First-principles data

compound; symmetry; functional; result; measured
In4GaAs5; Cm; DFT-HSE06; "calculated widest gap near the Fermi level 0.338 eV; calculated gap between filled and empty levels 0.338 eV"; In0.8Ga0.2As (alloy, zinc blende, F-43m): band gap = 0.51 eV (film, 300 K, photoluminescence)
Ba3LaTe4; Cmmm; r2SCAN+D3(BJ)-ATM+SOC; density of states within about 0.4 eV of the Fermi level 0.420 states/eV per atom; -